First-principles data

With r2SCAN, we obtain for CoAs₃O₉ (space group Cc, no. 9) a magnetic moment per atom of 0.0 μB per atom.
With PBE, we obtain for rubidium tin oxide (Rb₄SnO₄) (space group P-1, no. 2) (+3% axial strain along [100] at fixed cross-section) a theoretical energy gap of 2.1 eV.
Calculations on ordered Cd₀.₅Hg₀.₅S₀.₅Se₀.₅ (space group P3m1, no. 156) with Stillinger-Weber (force field) yield a lowest optical phonon frequency at Γ (imaginary shown as negative) of 64.78 cm-1.
With PBE, we obtain for the Mn-Co compound MnCo₇ (space group P4/mmm, no. 123) (biaxially strained by -2% in the (110) plane) a magnetic moment per atom of 1.9 μB per atom.
With PBEsol, we obtain for Pb2YTaF12 (space group C222) a crystallographic density D_x of 6.585 g/cm3, a mean nearest-neighbor separation of 2.108 Å, an a-axis lattice constant of 7.588 Å, a cell length b of 11.20 Å, a cell parameter along the c axis of 5.413 Å and an average Pb-site bond length (10 nearest neighbors) of 2.696 Å.
With r2SCAN, we obtain for zincblende InAs (ε_[111] = +1%, uniaxial) (remark: without LO-TO splitting) a maximum zone-center phonon frequency (no LO-TO splitting) of 209 cm-1. Measurements on unstrained InAs (F-43m) find a highest zone-centre phonon of 216.3 cm⁻¹ (Raman line scan).
With PET-OMat-S (machine-learned potential), we obtain for the Na-Ni compound NaNi₂ (space group Fd-3m, no. 227) an atomic volume of 14 Å3/atom.
Calculations on Co2Ni3CuAl6 (space group Cm) (-4.5% uniaxial strain along [001], other dimensions held) with PBE yield a near-Fermi-level density of states (DOS, window half-width ≈ 0.4 eV) of 0.487 states/eV per atom and a longitudinal stress in uniaxial tension (+) or compression (−) of -15.84 GPa.